Computed values

Crystal & Symmetry & Case & Functional & Remark & Highest-frequency Γ mode without LO–TO splitting [cm^-1] & experimental value \\
\hline
Y3AlO6 & R3, #146 & - & PBEsol & without LO-TO splitting & 641 & - \\
Al3P2As & P3m1 & -1.5% uniaxial strain along [0001] & PBEsol & without LO-TO splitting & 441 & - \\
wurtzite InSb & - & - & PBEsol & without LO-TO splitting & 175 & InSb (zincblende, F-43m): highest zone-centre phonon 179.6 cm⁻¹ (300 K, polarized micro-Raman) \\
ZrTaV2N4 & R-3m & - & PET-OMAD-S (machine-learned potential) & without LO-TO splitting & 588 & - \\
ordered Zr0.25Ti0.75Si & Pm, #6 & - & PET-MAD-S 1.6 (machine-learned potential) & without LO-TO splitting & 436 & - \\
YAlSe3 & Pm-3m & at 2.5 GPa & SevenNet-l3i5 (machine-learned potential) & without LO-TO splitting & 376 & - \\
ZnO & F-43m, #216 & - & LDA & without LO-TO splitting & 402 & ZnO (P63mc): highest zone-centre phonon 552 cm⁻¹ (the silent B1 mode, at 10 K, by inelastic neutron scattering, on a single crystal) \\
Li2TaNbSe6 & R-3, #148 & - & SevenNet-l3i5 (machine-learned potential) & without LO-TO splitting & 295 & - \\
hexagonal CdTe & P63mc, #186 & +1.6% biaxial strain in the (0001) plane & PBEsol & without LO-TO splitting & 144 & unstrained CdTe (F-43m): highest zone-centre phonon 141 cm⁻¹ (Raman scattering) \\
L12 PdAu3 & Pm-3m & -1.5% uniaxial strain along [001] & PBEsol & without LO-TO splitting & 176 & - \\
LuNbO4 & Cmmm, #65 & - & MACE-MPA-0 (machine-learned potential) & without LO-TO splitting & 755 & - \\
B2 LaZn & - & - & PBEsol & without LO-TO splitting & 122 & - \\
CdZnS2 & P3m1 & -3% biaxial strain in the (11-20) plane & PBEsol & without LO-TO splitting & 340 & - \\
Ag3Sn & Pm-3m & - & WC & without LO-TO splitting & 161 & - \\
Pb3HgO4 & P4/mmm & - & rVV10 & without LO-TO splitting & 363 & - \\
cubic CaSnO3 & - & - & PBE & without LO-TO splitting & 707 & - \\
SnGeSi4 & P3m1, #156 & -0.75% uniaxial strain along [1-100] & PBE & without LO-TO splitting & 456 & - \\
Ir3Al & Pm-3m & - & AM05 & without LO-TO splitting & 275 & - \\
HgCd2SeTe2 & I-4m2, #119 & on the lattice of HgZn2SeTe2 & PET-OMat-S (machine-learned potential) & without LO-TO splitting & 204 & - \\
GeBi2Te4 & - & 2D form, -0.8% biaxial strain in its plane & PBEsol & without LO-TO splitting & 183 & - \\
NbSSe & - & 2D form & LDA & without LO-TO splitting & 375 & - \\
Ba2ZrTiO6 & Fm-3m, #225 & +1.6% biaxial strain in the (110) plane & PBEsol & without LO-TO splitting & 756 & - \\
GeSSe & - & 2D form, -2.4% uniaxial strain in its plane, at right angles to a shortest lattice vector & CHGNet 0.3.0 (machine-learned potential) & without LO-TO splitting & 308 & - \\
β′-AgZn & - & - & PBEsol & without LO-TO splitting & 164 & - \\